DFT (PBEsol) predicts that TaNbO$_5$ (tantalum niobium oxide) [P2/m] ((001)-plane biaxial strain: -1.5%) has a length of lattice vector a of 6.688 angstrom, a unit cell dimension b of 3.798 angstrom, a unit-cell edge length c of 7.713 angstrom, a ρ of 6.176 g/cm3, an average nearest-neighbor distance of 1.907 angstrom and a minimum first-shell distance around O of 1.852 angstrom.
DFT (PBE) predicts that SrMgF$_4$ (strontium magnesium fluoride) [P4/mmm] has an average volume per atom of 13.5 Å^3/atom. Experimentally, SrMgF4 (P21) has a volume of 13.20 Å³/atom (150 K, diffraction).
HSE06@PBE gives Al$_2$GaP$_2$As [P3m1] (+1% axial strain in the [11$\bar{2}$0] direction) a theoretical minimum direct band gap of 2.253 eV.
vdW-DF-cx gives CdZnAl$_4$O$_8$ (cadmium zinc aluminum oxide) [F$\bar{4}$3m] (remark: doubtful) a hole conductivity effective mass (directional harmonic mean) of 0.890 m0.